Calculations on the (021) surface of As4Se3 (Pnma) with r²SCAN+rVV10 yield a specific surface energy of 0.16 J m⁻². Calculations on cadmium hafnium nitride (CdHf2N3) (Pnma) with r²SCAN yield a volume of 12.2 Å3/atom. Calculations on the (100) surface plane of molybdenum manganese silicide (Mo5Mn6Si8) (Pnma) with r²SCAN yield a specific surface energy of 2.11 J m⁻². Calculations on GdMnTeO6 (C2/c) with r²SCAN yield a ρ_calc of 6.32 g/cm^3, an E_hull (compound itself excluded from the hull) of 22 meV per atom and a cohesive energy per atom of 5.14 eV/atom. Calculations on sodium gadolinium chloride (NaGdCl4) (P-1) with r²SCAN yield a B0 of 22 GPa. With r²SCAN, we obtain for the (110) surface of CuHg2InSe4 (I-42m) a specific surface energy of 0.30 J m⁻². Calculations on ErNb2Fe9 (R-3m) with r²SCAN yield a B0 of 154 GPa. Calculations on a neutral tellurium vacancy in Cu2MgGeTe4 (I-42m) with r²SCAN yield a change in net magnetic moment per vacancy of 0.00 μ_B. In experiments on SrPd5 (P6/mmm), the volume is 18.66 Å³/atom (diffraction). Calculations on SrPd5 (P6/mmm) with r²SCAN+rVV10 yield a volume of 18.3 Å3/atom. Calculations on intermetallic Sc5Rh2In4(111) (Pbam) with r²SCAN yield a work function φ of 3.59 eV. With the study of adsorption in HSE06 (starting from r²SCAN+D4's structures), we obtain for the (0001) surface plane of bismuth cadmium telluride (Bi4CdTe7) (P-3m1) a HSE06 adsorption energy of CO of -0.12 eV. Calculations on aluminum at the phosphorus position in AgHgPO4 (Fdd2) with the study of a defect (r²SCAN, against HSE06's band edges, with one trapped carrier's self-interaction removed) yield a ΔEf of the defect at midgap under optimal growth conditions for its formation of 4.01 eV.